- BaGaBO3H2 in P6_3/m, #176: SevenNet-l3i5+D3(BJ) (machine-learned potential) volume per atom 12.3 A^3/atom
- ScInAl2As4 in P4/mmm, #123: GGA-PBEsol volume per atom 19.9 A^3/atom
- ordered Hf0.5Zr0.5O2 in Pc, #7: GGA-PBEsol volume per atom 11.5 A^3/atom
- ScAl2BP4 in P3m1: PET-MAD-S 1.6 (machine-learned potential) volume per atom 19.6 A^3/atom
- SnSi3O8 in Immm: SevenNet-l3i5 (machine-learned potential) volume per atom 9.1 A^3/atom
- GdYPt2Pb2 in R3m, #160: PET-OMat-S (machine-learned potential) volume per atom 25.9 A^3/atom
- SrTiO3 in Amm2, #38, biaxially strained by -2% in the (010) plane: r²SCAN (remark: doubtful) volume per atom 11.7 A^3/atom; vs experiment: unstrained SrTiO3 (Pm-3m): volume 11.91 Å³/atom (diffraction)
- NbMo in Cmmm, #65: GGA-PBE volume per atom 16.8 A^3/atom
- GeSi3 in P3m1: GFN1-xTB (tight binding) volume per atom 22.6 A^3/atom
- HfCr2N3 in I4/mmm, #139: MACE-MPA-0 (machine-learned potential) volume per atom 10.1 A^3/atom
- B1 AlAs: GFN1-xTB (tight binding) volume per atom 16.6 A^3/atom; vs experiment: AlAs (F-43m): volume 22.67 Å³/atom (diffraction)
- ordered Hg0.5Zn0.5S in P6_3mc, #186, uniaxial strain ∥ [11-20]: +0.8%: GGA-PBEsol volume per atom 22.2 A^3/atom
- rock salt CaS in Fm-3m, #225: PET-OMAD-S (machine-learned potential) volume per atom 22.3 A^3/atom; vs experiment: volume 23.03 Å³/atom (diffraction)
- NaBr2F in P4/mmm, #123, pressurized to 0.5 GPa: PET-MAD-S 1.6+D3(BJ) (machine-learned potential) volume per atom 22.7 A^3/atom
- In2SeS in Pmn21: LDA volume per atom 23.4 A^3/atom
- cubic K2SiF6 in Fm-3m: r²SCAN volume per atom 14.3 A^3/atom; vs experiment: volume 14.99 Å³/atom (diffraction)